Ca7GeN6 (Pbcn): theory against experiment

### Volume
| source | value | notes |
|---|---|---|
| r2SCAN | 15.57 Å³/atom | calculated |
| lab | 15.71 Å³/atom | 200 K, diffraction |